Calculated properties

When InGeHSe₄ (P2, no. 3) is calculated with r2SCAN+rVV10, the theoretical lowest direct bandgap is 0.99 eV.
We ran r2SCAN+rVV10 on AgBrCl (C2/m, no. 12) and found that its theoretical lowest direct bandgap is 0.82 eV.
When Ti₂O₃F₂ (Cm, no. 8) is calculated with HSE06, the theoretical lowest direct bandgap is 3.67 eV.
We ran HSE06 on KSmSe₂ (R3̄m, no. 166) (remark: 4f levels left out) and found that its theoretical lowest direct bandgap is 3.34 eV.
We ran HSE06 on MgBe₄S₅ (Cmc2₁, no. 36) and found that its theoretical lowest direct bandgap is 5.03 eV.
We ran HSE06 on Hg₃Te₂O₄F₄ (P1̄, no. 2) and found that its theoretical lowest direct bandgap is 4.25 eV, its theoretical energy gap including spin-orbit interaction is 4.22 eV, its ρ is 5.98 g/cm3 and its E_hull (compound itself excluded from the hull) is -7 meV/atom.
We ran HSE06 on SbAsF6 (Fdd2) and found that its theoretical lowest direct bandgap is 6.03 eV and its theoretical energy gap including spin-orbit interaction is 5.99 eV.
We ran r2SCAN+D4 on HCl (hydrogen chloride) (Cmc2₁, no. 36) and found that its theoretical lowest direct bandgap is 6.45 eV.
We ran HSE06 on Rb₂TiAs₂ (Ibam, no. 72) and found that its theoretical lowest direct bandgap is 0.92 eV.
When KCuZrTe₃ (Cmcm, no. 63) is calculated with HSE06, the theoretical lowest direct bandgap is 0.23 eV.
We ran HSE06 on alpha-TeO2 (P41212) and found that its theoretical lowest direct bandgap is 4.20 eV, its theoretical energy gap including spin-orbit interaction is 4.06 eV, its ρ is 5.75 g/cm3 and its E_hull (compound itself excluded from the hull) is 12 meV/atom. Experimentally, it has a smallest direct gap of 3.79 eV (alpha-TeO2 (paratellurite), powder, diffuse reflectance spectroscopy), an optical gap of 3.75 eV (α) and a density of 5.9 g/cm³.
We ran r2SCAN+rVV10 on KNaZn₂P₂ (Pmma, no. 51) and found that its theoretical lowest direct bandgap is 1.31 eV.
We ran HSE06 on Ca₅Al₂Sb₆ (Pbam, no. 55) and found that its theoretical lowest direct bandgap is 0.63 eV and its theoretical energy gap including spin-orbit interaction is 0.56 eV. Experimentally, it has an optical gap of 0.65 eV (Ca5Ga2As6 type, optical absorption).
When TiGeO₄ (P2₁/c, no. 14) is calculated with HSE06, the theoretical lowest direct bandgap is 3.22 eV.
When AlNH₂ (P3m1, no. 156) is calculated with HSE06, the theoretical lowest direct bandgap is 6.37 eV.
When HgW₂PS₃ (P6̄m2, no. 187) is calculated with HSE06, the theoretical lowest direct bandgap is 1.31 eV, the ρ is 6.20 g/cm3 and the E_hull (compound itself excluded from the hull) is 35 meV/atom.